How well do first-principles methods describe Tl2Ag2USe4 (C2/m)?

Volume: calculated: r²SCAN+rVV10 25.9 Å³/atom; PET-OMat-S (machine-learned potential) 27.13 Å³/atom; DFT-PBEsol 24.91 Å³/atom | experiment: 25.67 Å³/atom (100 K, diffraction)